Formula; Space group; Case; expt.; Theory; Remark; Result
Zn3BeTeS3; Amm2, orthorhombic; -; -; DFT (r2SCAN); -; formation energy -0.86 eV/atom
CuNb7; I4/mmm, tetragonal; [001]–[100] shear strain: +1.8%; -; DFT-PBEsol; -; "density of states within about 0.2 eV of the Fermi level 1.028 states/eV per atom; energy relative to the unstrained cell 0.837 meV/atom; shear stress 0.873 GPa"
orthorhombic GeS; Pnma; +3.6% shear strain between [100] and [010]; unstrained GeS (Pnma): band gap 1.65 eV; r²SCAN+rVV10; -; computed band gap 1.25 eV
Mg2Cd3S3Se2; Imm2; +1% uniaxial strain along [001]; -; PBEsol+D3(BJ); -; computed band gap 1.38 eV
Ga4Au3NiCa2; P-4m2, tetragonal; +1.2% equibiaxial strain in (100); -; DFT (r2SCAN); -; volume 19.5 Å³/atom
CuMn4Nb5; P4/mmm, tetragonal; -; -; DFT (r2SCAN); -; "density 8.642 g/cm³; mean distance to the nearest neighbour 2.644 Å; lattice constant a 3.057 Å; lattice constant c 15.38 Å; mean distance from the Nb site to its first shell of neighbours 2.794 Å"
GaAlCr5Mo; Pmm2, orthorhombic; +1.2% equibiaxial strain in (001); -; DFT (r2SCAN); -; "lattice constant a 4.670 Å; lattice constant b 4.674 Å; lattice constant c 4.622 Å; density 7.450 g/cm³; mean distance to the nearest neighbour 2.347 Å; shortest distance from Al to its first shell of neighbours 2.575 Å"
HgWO4; I41/a; -; HgWO4 (C2/c): highest zone-centre phonon 924 cm⁻¹ (powder, Raman scattering at ambient pressure); SevenNet-l3i5 (machine-learned potential); without LO-TO splitting; highest zone-center phonon 821 cm-1